We ran r2SCAN+rVV10 on rhombohedral Tl₁₅Sm₁₅In₂Se₃₂ [#166] (non-spin-polarized) and found that its volume is 30 Å³/atom.

When tetragonal SrAl₂S₄ [#125] is calculated with r2SCAN, the volume is 24 Å³/atom.

When DyRuSi [Pnma] is calculated with r2SCAN, the volume is 18 Å³/atom.

When L12 ScIr₃ [#221] is calculated with PBE, the volume is 15 Å³/atom.

We ran r2SCAN+rVV10 on tetragonal LaZrGe [#139] and found that its volume is 26 Å³/atom.

When hexagonal BaTh₂Si₆ [#191] is calculated with r2SCAN, the volume is 22 Å³/atom.

When trigonal Mg₂HfNb₆O₁₁ [#164] is calculated with r2SCAN, the volume is 12 Å³/atom.

When RbKZrO3 [Cc] is calculated with r2SCAN+rVV10, the volume is 18 Å³/atom.

Measurements on BaMg2Bi2 (P-3m1) find a volume of 33.63 Å³/atom (diffraction). When trigonal BaMg₂Bi₂ [#164] is calculated with r2SCAN+rVV10, the volume is 34 Å³/atom.

When Sc2Hf2HO [P-4m2] is calculated with PBE, the volume is 18 Å³/atom.

In the lab, BaLu2NiO5 (Pnma) shows a volume of 13.13 Å³/atom (diffraction). We ran r2SCAN on tetragonal BaLu₂NiO₅ [#127] and found that its volume is 13 Å³/atom.

We ran PBE on tetragonal BaAlSi [#129] and found that its volume is 30 Å³/atom.

Experimentally, BaCO3 (Pnma) has a volume of 15.19 Å³/atom (diffraction). When orthorhombic BaCO₃ [#62] is calculated with r2SCAN+rVV10, the volume is 15 Å³/atom.

Experimentally, SbO(PO4) (C2/c) has a volume of 12.35 Å³/atom (diffraction). We ran r2SCAN on monoclinic SbO(PO₄) [#15] and found that its volume is 12 Å³/atom.

We ran r2SCAN on trigonal Zn₂Ti₄N₃ [#164] and found that its volume is 12 Å³/atom.

We ran r2SCAN on tetragonal Rh₂RuTeS [#99] and found that its volume is 17 Å³/atom.